Calculated properties

With DFT-HSE06, we obtain for Y₃Co₄As₄ (space group Immm) a density of states within about 0.4 eV of the Fermi energy of 0.298 states/eV per atom.

With DFT-r2SCAN, we obtain for TaWS5 (space group C2/c) (at 1.5 GPa) a density of states within about 0.4 eV of the Fermi energy of 0.491 states/eV per atom.

Calculations on Fe₂Ga₂O₅ (space group P-3m1) (spins alternating (11-20) planes) with rVV10 yield a density of states within about 0.4 eV of the Fermi energy of 0.396 states/eV per atom, a largest local magnetic moment (spin contribution) of 3.474 μ_B and a ΔE relative to the FM-initialized calculation of 75.99 meV per Fe atom.

With DFT-HSE06, we obtain for Ba8Cu3Au3Zn2 (space group Fmm2) (Fmm2 order with 100% unlike pairs) a density of states within about 0.4 eV of the Fermi energy of 0.627 states/eV per atom.

With DFT (LDA), we obtain for TaW₃S₇Te (space group P3m1) a density of states within about 0.4 eV of the Fermi energy of 0.203 states/eV per atom.

With MVS, we obtain for Ta₂CrPd₉ (space group P4/mmm) a density of states within about 0.4 eV of the Fermi energy of 0.443 states/eV per atom, a spin polarisation near the Fermi level of 46.45 % and a largest local magnetic moment (spin contribution) of 3.881 μ_B.

Calculations on PuIn₂ (space group Cmmm) (+0.75% biaxial strain in the (100) plane) with DFT-PBEsol (remark: not the ground state) yield a density of states within about 0.4 eV of the Fermi energy of 2.502 states/eV per atom, a largest local magnetic moment (spin contribution) of 5.210 μ_B, a strain energy per atom of 0.815 meV per atom and an average in-plane stress (tensile positive) of 0.713 GPa.

Calculations on Fe₄PdPtB₄ (space group P4/m) (spins ferromagnetic) with WC yield a density of states within about 0.4 eV of the Fermi energy of 0.723 states/eV per atom, a spin polarisation near the Fermi level of -27.28 % and a largest local magnetic moment (spin contribution) of 1.825 μ_B.

Calculations on NbMoSiC₃ (space group P3m1) (P3m1 order with 36% unlike pairs) with DFT-PBEsol (remark: doubtful: a label or description may not fit the structure that was computed) yield a density of states within about 0.4 eV of the Fermi energy of 0.482 states/eV per atom and a ΔE relative to the P3m1 ordered structure (14% unlike pairs) of 4.657 meV per atom.

Calculations on Ni₃GeSi₂ (space group Pmm2) (+4.5% shear strain between [001] and [100]) with DFT-r2SCAN yield a density of states within about 0.4 eV of the Fermi energy of 0.284 states/eV per atom, a strain energy per atom of 8.715 meV per atom and a shear stress τ of 5.144 GPa.

Calculations on UIr₂Si₂ (space group I4/mmm) with rVV10 yield a density of states within about 0.4 eV of the Fermi energy of 0.965 states/eV per atom and a largest local magnetic moment (spin contribution) of 1.841 μ_B. Experiment gives UIr2Si2 (P4/nmm) an ordered moment of 0.1 μB (for U, neutron diffraction).

Calculations on TaNb₂WC₄ (space group R-3m) (R-3m order with 40% unlike pairs) with DFT-r2SCAN yield a density of states within about 0.4 eV of the Fermi energy of 0.367 states/eV per atom and a ΔE relative to the R3m ordered structure (20% unlike pairs) of -3.669 meV per atom.